compound	space group	system	method	remark	result	measured
triclinic CrGe2F6	No. 2	nanosheet, 2 layers	rVV10	-	IP 3.64 eV	-
rhombohedral ScHCl	No. 166	bismuth atom occupying a scandium lattice site (Bi_{Sc}), 1 in 8	SG4	-	DOS within ~0.4 eV of EF 0.192 states/eV per atom	-
tetragonal intermetallic La2Zn7Ga	No. 115	neutral vacant zinc site (Va_{Zn}) (site 3 of 5), 30-atom cell, from the pure elements	r²SCAN	-	E_form 0.94 eV	-
GaAl2P2Sb	I-4m2	In substituting for Al, 1 in 10	HSE06	-	theoretical largest eigenvalue gap in the neighborhood of the Fermi level 1.599 eV; theoretical E_gap (HOMO-LUMO) 1.599 eV	-
α-Sr3P2O8	R-3m	-	PET-OMAD-S (machine-learned potential)	-	volume 12.6 Å^3/atom	volume 12.76 Å³/atom (300 K, diffraction)
In4AlAs3Sb2	R3m	(11-20) surface, 4.4 Å film	optPBE-vdW	-	IP 5.22 eV	-
tetragonal intermetallic La5Pd2Au	No. 140	neutral vacant gold site (Va_{Au}), 32-atom cell, from the pure elements	HSE06	doubtful: it includes the strain energy of another functional's geometry	E_form 2.28 eV	-
rhombohedral intermetallic PdNiCu2	No. 166	(10-10) surface, 6.7 Å film	EAM (force field)	-	surface energy γ 1.68 J/m2	-
Ca2In2Bi3	C2/m	(001) surface, 10.5 Å film	HSE06	-	DOS within ~0.2 eV of EF 0.345 states/eV per atom	-
hexagonal intermetallic Ba5Ga5Sn	No. 187	strontium atom occupying a barium lattice site (Sr_{Ba}) (14-fold site), 1 in 15	PBEsol	-	ΔE_sub 0.12 eV	-
hexagonal intermetallic Y3NiSn5	No. 189	(10-10) surface, 19.9 Å film	LDA	doubtful: it includes the strain energy of another functional's geometry	surface energy γ 0.72 J/m2	-
tetragonal intermetallic AgCu	No. 123	-	PBEsol	-	DOS within ~0.2 eV of EF 0.285 states/eV per atom	-